Simulation summary

orthorhombic magnesium nickel oxide (MgNi2O3) (Cmmm) by GGA-PBEsol → mean atomic volume 9.7 A^3/atom
Zn2Cd2S3Se (Pmm2) by r²SCAN → mean atomic volume 23.1 A^3/atom
monoclinic sodium titanium lead oxide (NaTi2PbO6) (C2/c) by GGA-PBEsol → mean atomic volume 15.0 A^3/atom
tetragonal lead zirconium nitride (PbZrN2) (I-42d) by GGA-PBEsol → mean atomic volume 18.3 A^3/atom
hexagonal Y-Ru-Al-Sn compound YRu3AlSn (P6_3/mmc) by LDA → mean atomic volume 17.6 A^3/atom
CdSiP2 chalcopyrite, under uniaxial strain of -1.6% in the [110] direction by r²SCAN → mean atomic volume 21.1 A^3/atom
monoclinic C6H9NO4S (P2_1/c) by rVV10 → mean atomic volume 9.6 A^3/atom [lab value: volume 9.61 Å³/atom (163 K, diffraction)]
cubic Ni-Au-Sn compound Ni2AuSn (F-43m) by MACE-MPA-0 (machine-learned potential) → mean atomic volume 15.3 A^3/atom
TaNb5Mo6 (Immm), +3% biaxial strain in the (100) plane by GGA-PBEsol → mean atomic volume 16.8 A^3/atom
orthorhombic potassium oxide (KO) (Cmce), under uniaxial strain of -0.75% in the [100] direction by PET-MAD-S 1.6+D3(BJ) (machine-learned potential) → mean atomic volume 18.3 A^3/atom [lab value: unstrained KO (Cmce): volume 19.10 Å³/atom (diffraction)]
tetragonal platinum sulfide (Pt4S) (P-42_1c), P = 2.5 GPa by r²SCAN → mean atomic volume 15.1 A^3/atom
orthorhombic Sr-Ca-Pt-Al compound SrCaPt2Al6 (Amm2) by r²SCAN → mean atomic volume 20.2 A^3/atom
Rb2K2CdBi2 (R-3m) by GGA-PBEsol → mean atomic volume 47.8 A^3/atom
cristobalite-type GeO2 (P4_12_12), under uniaxial strain of +1% in the [100] direction by GGA-PBEsol → mean atomic volume 15.0 A^3/atom [lab value: unstrained GeO2 (P42/mnm): volume 9.21 Å³/atom (diffraction)]
tetragonal hafnium zirconium titanium oxide (HfZrTi2O8) (P-42m) by HSE06 → mean atomic volume 10.4 A^3/atom
cubic CdTe by CHGNet 0.3.0 (machine-learned potential) → mean atomic volume 36.5 A^3/atom [lab value: volume 34.01 Å³/atom (diffraction)]
SnSe2 (Pa-3) by rev-vdW-DF2 → mean atomic volume 25.5 A^3/atom [lab value: SnSe2 (P-3m1): volume 25.73 Å³/atom (diffraction)]
GaB4As3PSb (P1), at 3 GPa by GGA-PBEsol → mean atomic volume 15.1 A^3/atom
tetragonal europium magnesium antimonide (EuMgSb) (I4/mmm) by MACE-MPA-0 (machine-learned potential) → mean atomic volume 28.9 A^3/atom
rhombohedral zirconium niobium oxide (ZrNbO4) (R-3m) by LDA → mean atomic volume 10.3 A^3/atom
Ni5Sn (R32), spins ferromagnetic by HSE06 (remark: doubtful) → mean atomic volume 12.6 A^3/atom
PbZn2O3 (Immm) by r2SCAN+D3(BJ) → mean atomic volume 12.4 A^3/atom
beta-acetonitrile (C2H3N), P = 3 GPa by r2SCAN+D3(BJ) → mean atomic volume 8.1 A^3/atom [lab value: C2H3N (Cmc21) at ambient pressure: volume 10.74 Å³/atom (206 K, diffraction)]
orthorhombic Ti-Ru-Pt-Cu compound TiRuPtCu (Pmmm), P = 6 GPa by r2SCAN+SOC → mean atomic volume 13.4 A^3/atom
tetragonal Pt-Ni-Cu compound Pt3Ni4Cu (I4/mmm), P = 15 GPa by GGA-PBEsol → mean atomic volume 11.7 A^3/atom
monoclinic La2OIBr (C2/m) by r2SCAN+D3(BJ) → mean atomic volume 32.3 A^3/atom
tetragonal strontium nickel ruthenium germanide (SrNiRuGe2) (I-4m2), ε_biax = +1.6% in the (100) plane by GGA-PBEsol → mean atomic volume 18.4 A^3/atom
orthorhombic lead niobium sulfide (PbNb6S16) (Amm2), P = 2 GPa by GFN1-xTB (tight binding) (remark: doubtful: it relaxed to a cell whose proportions differ from the given one's by over 8%) → mean atomic volume 19.3 A^3/atom
hexagonal Ru-Ni-Cu compound RuNi5Cu2 (P-6m2) by GGA-PBEsol → mean atomic volume 11.2 A^3/atom
hexagonal U-Hg compound UHg2 (P6/mmm) by GGA-PBEsol → mean atomic volume 21.9 A^3/atom [lab value: volume 23.00 Å³/atom (diffraction)]
tetragonal copper aluminum titanium selenide (CuAlTiSe4) (I-4) by optB88-vdW → mean atomic volume 24.7 A^3/atom
trigonal SnAs4Se7 (P-3m1), under uniaxial strain of -1.2% in the [11-20] direction by rev-vdW-DF2 → mean atomic volume 23.5 A^3/atom